[HSE06, on the structure from r2SCAN] VO [Pmmn, orthorhombic]: ε∞ = 5.76
[r2SCAN] Mg2Zn3SeS4 [I-4m2]: ε∞ = 4.81, minimum optical phonon frequency at q = 0 = 60 cm^-1, wavenumber of the highest vibrational mode at the Brillouin zone center with TO–LO splitting = 406 cm^-1
[r2SCAN] Ga2BaSiS6 [P1, triclinic]: ε∞ = 5.20
[r2SCANh] scheelite-type MoBaO4: ε∞ = 3.27, minimum optical phonon frequency at q = 0 = 78 cm^-1, wavenumber of the highest vibrational mode at the Brillouin zone center with TO–LO splitting = 930 cm^-1
[r2SCAN] rutile GeO2 [P4_2/mnm, tetragonal]: ε∞ = 4.03, minimum optical phonon frequency at q = 0 = 170 cm^-1, wavenumber of the highest vibrational mode at the Brillouin zone center with TO–LO splitting = 849 cm^-1, average frequency of the IR-active modes = 352 cm^-1 [observed: electronic permittivity 4.1 (in the basal plane)]
[HSE06, on the structure from r2SCAN+U] UMnO4 [Imma, orthorhombic]: ε∞ = 5.08
[r2SCAN] TiIn2O5 [Pnma, orthorhombic]: ε∞ = 4.97, minimum optical phonon frequency at q = 0 = 71 cm^-1, wavenumber of the highest vibrational mode at the Brillouin zone center with TO–LO splitting = 847 cm^-1, wavenumber of the lowest infrared-active vibration = 78 cm^-1, birefringence Δn at zero frequency = 1.10
[r2SCAN] ZnCu2GeTe2S2 [C2, monoclinic]: ε∞ = 11.79, minimum optical phonon frequency at q = 0 = 66 cm^-1, wavenumber of the highest vibrational mode at the Brillouin zone center with TO–LO splitting = 341 cm^-1, largest eigenvalue of the static dielectric tensor = 15.1
[HSE06] In3RbS5 [P2/m, monoclinic]: ε∞ = 5.35, minimum optical phonon frequency at q = 0 = -17 cm^-1, wavenumber of the highest vibrational mode at the Brillouin zone center with TO–LO splitting = 352 cm^-1
[r2SCANh] Zr3TiGe4O12 [Pm]: ε∞ = 4.70, minimum optical phonon frequency at q = 0 = 81 cm^-1, wavenumber of the highest vibrational mode at the Brillouin zone center with TO–LO splitting = 789 cm^-1
[r2SCANh] Ta3O7F [Cmmm, orthorhombic]: ε∞ = 4.80, minimum optical phonon frequency at q = 0 = -56 cm^-1, wavenumber of the highest vibrational mode at the Brillouin zone center with TO–LO splitting = 982 cm^-1
[r2SCAN] Ba2Nb2O7 [P-1]: ε∞ = 3.32, minimum optical phonon frequency at q = 0 = 27 cm^-1, wavenumber of the highest vibrational mode at the Brillouin zone center with TO–LO splitting = 875 cm^-1
[r2SCANh] SnIn2ZnO6 [Ibca, orthorhombic]: ε∞ = 3.98, minimum optical phonon frequency at q = 0 = 100 cm^-1, wavenumber of the highest vibrational mode at the Brillouin zone center with TO–LO splitting = 685 cm^-1
[r2SCAN] BaGe7N10 [Pc, monoclinic]: ε∞ = 4.71, minimum optical phonon frequency at q = 0 = 29 cm^-1, wavenumber of the highest vibrational mode at the Brillouin zone center with TO–LO splitting = 992 cm^-1, average frequency of the IR-active modes = 48 cm^-1
[r2SCANh] Ba2BiScO6 [Fm-3m]: ε∞ = 4.36, minimum optical phonon frequency at q = 0 = 51 cm^-1, wavenumber of the highest vibrational mode at the Brillouin zone center with TO–LO splitting = 731 cm^-1
[HSE06, on the structure from r2SCAN+U] MnLi5F8 [Cmmm, orthorhombic]: ε∞ = 2.04
[r2SCANh] W2K2O7 [P2_1/c, monoclinic]: ε∞ = 3.63, minimum optical phonon frequency at q = 0 = 26 cm^-1, wavenumber of the highest vibrational mode at the Brillouin zone center with TO–LO splitting = 947 cm^-1
[HSE06, on the structure from r2SCAN+U] WY3O7 [Cmcm, orthorhombic]: ε∞ = 4.20
[HSE06, on the structure from r2SCAN] pyrochlore Sn2Gd2O7: ε∞ = 3.93
[r2SCANh] AgDySe2 [I4_1md, tetragonal]: ε∞ = 7.41, minimum optical phonon frequency at q = 0 = -18 cm^-1, wavenumber of the highest vibrational mode at the Brillouin zone center with TO–LO splitting = 220 cm^-1
[HSE06] Al4PbBaO8 [Pm, monoclinic]: ε∞ = 3.03, minimum optical phonon frequency at q = 0 = 63 cm^-1, wavenumber of the highest vibrational mode at the Brillouin zone center with TO–LO splitting = 954 cm^-1
[r2SCANh] cubic LaAlO3 [Pm-3m]: ε∞ = 4.25, minimum optical phonon frequency at q = 0 = 159 cm^-1, wavenumber of the highest vibrational mode at the Brillouin zone center with TO–LO splitting = 752 cm^-1 [observed: LaAlO3 (phase not stated): electronic permittivity 4]
[HSEsol] Ba2H2O [Ibam, orthorhombic]: ε∞ = 3.26, minimum optical phonon frequency at q = 0 = 70 cm^-1, wavenumber of the highest vibrational mode at the Brillouin zone center with TO–LO splitting = 916 cm^-1
[r2SCAN] AlZn2CuTe4 [I-42m, tetragonal]: ε∞ = 8.23, minimum optical phonon frequency at q = 0 = 60 cm^-1, wavenumber of the highest vibrational mode at the Brillouin zone center with TO–LO splitting = 317 cm^-1
[r2SCAN] ordered Mg0.75Cd0.25S [P-43m, cubic]: ε∞ = 4.14
[r2SCANh] BaZn2O3 [Cmc21]: ε∞ = 3.75, minimum optical phonon frequency at q = 0 = 65 cm^-1, wavenumber of the highest vibrational mode at the Brillouin zone center with TO–LO splitting = 596 cm^-1
[r2SCANh] Al5As3Se3 [Pmm2]: ε∞ = 6.39, minimum optical phonon frequency at q = 0 = 54 cm^-1, wavenumber of the highest vibrational mode at the Brillouin zone center with TO–LO splitting = 435 cm^-1
[HSE06] TiCs2O3 [Cmcm, orthorhombic]: ε∞ = 3.34, minimum optical phonon frequency at q = 0 = 44 cm^-1, wavenumber of the highest vibrational mode at the Brillouin zone center with TO–LO splitting = 824 cm^-1
[HSE06, on the structure from r2SCAN+U] FeTe6O13 [R-3]: ε∞ = 4.65
[r2SCAN] ordered Mg0.75Zn0.25Te [I-42m, tetragonal]: ε∞ = 5.55, minimum optical phonon frequency at q = 0 = 58 cm^-1, wavenumber of the highest vibrational mode at the Brillouin zone center with TO–LO splitting = 292 cm^-1
[HSE06, on the structure from r2SCAN+U] VAl2O5 [Cmcm, orthorhombic]: ε∞ = 3.91
[r2SCANh] wolframite-type TaScO4: ε∞ = 4.42, minimum optical phonon frequency at q = 0 = 118 cm^-1, wavenumber of the highest vibrational mode at the Brillouin zone center with TO–LO splitting = 849 cm^-1